1. orthorhombic GeS: Boltzmann equation in r2SCAN+rVV10 share of the lattice thermal conductivity that is tunnelling between modes at 300 K by the Boltzmann equation in r2SCAN 3.00 %, ratio of the best direction's lattice thermal conductivity to the worst's at 300 K by the Boltzmann equation in r2SCAN 5.81, lattice thermal conductivity in its worst direction at 300 K by the Boltzmann equation in r2SCAN 1.90 W/(m K), mean width of the phonons, as a share of their frequency, at 300 K by the Boltzmann equation in r2SCAN 1.20 %, mean lattice thermal conductivity at 300 K by the Boltzmann equation in r2SCAN 5.74 W/(m K) [lab value: thermal conductivity = 2 W/(m K) (single crystal, 298 K, approximate)]
2. Sc4CoNi2 [I4/mmm]: r2SCAN, for the best-conducting or the mean polarisation (remark: above a zero of ε1 at 1.82 eV that is too damped to count) energy of the lowest plasmon for the best-conducting or the mean polarisation 13.30 eV
3. Cu₄Pd₈La(101) surface [I4/mmm]: DFT-r2SCAN surface energy 1.57 J/m2
4. Cu₂CaS₂ [P-3m1]: derived from AMSET without the carriers' screening of phonons (r2SCAN's bands fitted to HSE06's, with spin-orbit coupling), and from the phonons' Boltzmann equation (r2SCAN+rVV10) peak figure of merit with electrons at 600 K for the lattice scaled from 300 K 0.263
5. Ta₂N [P-3m1], spin-orbit: if heavy: the bands' velocities (r2SCAN, with PBEsol's spin-orbit correction) plasma energy in r2SCAN, with any correction for spin-orbit coupling 6.14 eV
6. BiS2 [C2/m], temperature: 600, bands: hse06, doping: 19: Boltzmann transport with scattering in proportion to the density of states (r2SCAN's bands fitted to HSE06's, with spin-orbit coupling) Seebeck coefficient with 10¹⁹ electrons per cm³ at 600 K, with scattering in proportion to the density of states -243 μV/K, Seebeck coefficient with 10¹⁹ holes per cm³ at 600 K, with scattering in proportion to the density of states 343 μV/K
7. Sn₉TiO₂₀ [C2/m]: r2SCAN+rVV10 shear modulus 100 GPa, Young's modulus 259 GPa
8. Zn₂CaP₂ [P-3m1]: DFT-HSE06 calculated band gap 1.55 eV
9. In₃Ru [P4₂/mnm]: DFT-HSE06 lattice thermal conductivity along a at 300 K by the Boltzmann equation in HSE06 4.54 W/(m K), lattice thermal conductivity along b at 300 K by the Boltzmann equation in HSE06 4.54 W/(m K), lattice thermal conductivity along c at 300 K by the Boltzmann equation in HSE06 3.77 W/(m K), free path beyond which half of the heat is carried at 300 K by the Boltzmann equation in HSE06 54.4 nm, mean lattice thermal conductivity with one isotope of each element at 300 K by the Boltzmann equation in HSE06 4.30 W/(m K), share of the heat-carrying phonons' scattering that is by four-phonon collisions at 300 K by the Boltzmann equation in HSE06 4.7 % [lab value: thermal conductivity = 5.5 W/(m K) (300 K, less the electrons' part, lattice part)]
10. GaZn₂AgTe₄ [Cm]: DFT-HSE06 calculated band gap 0.60 eV
11. wurtz-stannite ZnCu₂SiS₄, temperature: 300: DFT-HSE06 lattice thermal conductivity along c at 300 K by the Boltzmann equation in HSE06 6.87 W/(m K)
12. InTa₂Ti₂ [I4/mmm], wavelength: 555, thickness: 200: DFT-PBEsol yellowness b* 8, chroma C* 9, share of sunlight that a flat surface absorbs 40 %, transmittance of daylight through a film 200 nm thick 0.00 %, width of the hyperbolic range of photon energy 0.00 eV, contrast of the reflectance between polarisations at 555 nm 6 points
13. Mn3FeS6 [P1]: DFT-r2SCAN formation energy -0.67 eV/atom
14. FeCuCa₂O₃Se [P4/nmm]: DFT-r2SCAN density 4.81 g/cm³, energy above competing phases 11 meV/atom, cohesive energy 5.05 eV/atom
15. K2Sr2Si2O7 [P-31m], (20-21) surface: DFT-r2SCAN surface energy 0.79 J/m2
16. beta-NaFeO2-type MgSiN₂, temperature: 300, grain: 1000: DFT-r2SCAN lattice thermal conductivity in its best direction at 300 K by the Boltzmann equation in r2SCAN 60.88 W/(m K), mean lattice thermal conductivity with one isotope of each element at 300 K by the Boltzmann equation in r2SCAN 61.01 W/(m K), share of the heat-carrying phonons' scattering that is by four-phonon collisions at 300 K by the Boltzmann equation in r2SCAN 2.0 %, free path beyond which half of the heat is carried at 300 K by the Boltzmann equation in r2SCAN 216.4 nm, lattice thermal conductivity along a at 300 K by the Boltzmann equation in r2SCAN 53.60 W/(m K), lattice thermal conductivity along b at 300 K by the Boltzmann equation in r2SCAN 60.88 W/(m K) [lab value: thermal conductivity = 23 W/(m K) (ceramic, 300 K)]